At the PBEsol level, ordered Mg0.75Cd0.25Te (space group P-43m) shows a volume of 33.6 Å³ per atom. At the PBEsol level, Au4In7Sn (space group P-43m) shows a volume of 23.4 Å³ per atom. According to r2SCAN, MgCdO2 (space group R-3m) has a volume of 11.2 Å³ per atom. At the r2SCAN level, PdNi2 (space group Fmmm) shows a volume of 12.1 Å³ per atom. According to PBEsol, WRuAl2 (space group P4/mmm) has a volume of 14.4 Å³ per atom. According to HSE06, AlNbO4 (space group Cmmm) (ε_biax = +1% in the (100) plane) has a volume of 10.4 Å³ per atom. In the lab, unstrained SrNiF6 (R-3m) shows a volume of 12.02 Å³/atom (diffraction). According to r2SCAN+rVV10, SrNiF6 (space group R-3m) (ε_biax = -1.5% in the (11-20) plane) has a volume of 11.6 Å³ per atom. According to SCAN+rVV10, LaIrAl5 (space group P4/mmm) has a volume of 19.0 Å³ per atom. According to rSCAN, Rb2NaP (space group P63/mmc) (+0.75% biaxial strain in the (0001) plane) has a volume of 34.1 Å³ per atom. According to PBEsol, LiHF (space group C2/m) (remark: doubtful) has a volume of 8.5 Å³ per atom. According to LDA, YZn2Al2 (space group I4/mmm) has a volume of 17.2 Å³ per atom. At the PBEsol level, ordered Rb2S0.5Se0.5 (space group P4/mmm) (ε_biax = +0.5% in the (001) plane) shows a volume of 40.1 Å³ per atom. At the LDA level, IF3 (space group Cmc21) (remark: doubtful) shows a volume of 15.6 Å³ per atom. According to r2SCAN+SOC, Pb2Sn2CdTe5 (space group P3m1) has a volume of 34.7 Å³ per atom. At the r2SCAN level, Re2FeAl (space group Pmmm) (remark: doubtful) shows a volume of 13.8 Å³ per atom. At the HSE06 level, AuIrSe2 (space group R-3m) shows a volume of 22.2 Å³ per atom.